Computed values

Zn$_{2}$NiO$_{3}$ (P-3m1) / PET-OMat-S (machine-learned potential) / B$_{0}$: 173 GPa
AgCrO2 (R-3m), on the lattice of NaCrO2 / DFT (PBEsol) / average nearest-neighbor distance: 2.077 Å / average nearest-neighbor distance at the 6-coordinate Ag site: 2.410 Å
MnCr$_{2}$O$_{4}$ (Fd-3m), lattice fixed to that of CuCr$_{2}$O$_{4}$ / HSEsol / net magnetization: 0.14 μB per atom [experimental value: unstrained MnCr2O4 (spinel, Fd-3m): saturation moment per atom = 0.171 μB (4 K)]
Cd$_{4}$MnS$_{5}$ (R3m), (0001)-plane biaxial strain: -3%, cell clamped out of plane / DFT-LDA / maximum atom-resolved spin moment: 3.849 μB / E(ε) − E(0): 21.39 meV atom⁻¹
Cs$_{2}$KYF$_{6}$ (Fm-3m) / r2SCAN meta-GGA / average electron effective mass: 0.48 mₑ
SnSi$_{6}$C$_{7}$ (R3m) / DFT (PBE) / volume: 11.3 Å^3/atom
W$_{2}$MoS$_{9}$ (Cmmm), under 1 GPa pressure / r2SCAN meta-GGA / length of lattice vector a: 9.025 Å / unit-cell parameter b: 15.62 Å / c lattice constant: 4.641 Å / density: 3.817 g/cm3 / average nearest-neighbor distance: 2.324 Å / d$_{min}$(Mo–first shell): 2.321 Å
wurtzite AlN (P6$_{3}$mc) / DFT (PBEsol) (remark: without LO-TO splitting) / highest Γ-point phonon frequency: 715 cm^-1 [experimental value: AlN (F-43m): highest zone-centre phonon = 646 cm⁻¹ (film, infrared spectroscopic ellipsometry)]
MgZnO$_{2}$ (P-4m2) / DFT (PBE) (remark: without LO-TO splitting) / highest Γ-point phonon frequency: 517 cm^-1
TiSi2O6 (C2), on the lattice of Si2GeO6 / DFT (PBE) / average nearest-neighbor distance: 1.649 Å
Na$_{2}$Li$_{2}$TeSe (R3m) / DFT-LDA / elastic modulus C$_{13}$: 20.46 GPa / elastic modulus C$_{33}$: 46.30 GPa / elastic modulus C$_{44}$: 15.13 GPa
CdInAlSe$_{4}$, sheet / HSE06@PBE / computed VBM–CBM gap: 1.20 eV
PbSe, sheet, lattice fixed to that of SnSe / r2SCAN meta-GGA (remark: doubtful: it relaxed to a cell whose proportions differ from the given one's by over 8%) / minimum optical phonon frequency ω$_{min}$ at the Γ point (imaginary modes negative): -46.79 cm^-1
CdNiSe$_{2}$ (R3m), +1.6% equibiaxial strain in (0001) / DFT (PBE) / volume: 24.5 Å^3/atom
CsAuO (Cmcm) / DFT (PBE) (remark: doubtful: it includes the strain energy of another functional's geometry) / enthalpy of formation: -0.81 eV/atom
Cs$_{4}$PbCl$_{6}$ (R-3c), -0.8% equibiaxial strain in (11-20) / HSEsol / computed VBM–CBM gap: 5.18 eV [experimental value: unstrained Cs4PbCl6 (R-3c): optical gap = 4.37 eV (optical absorption)]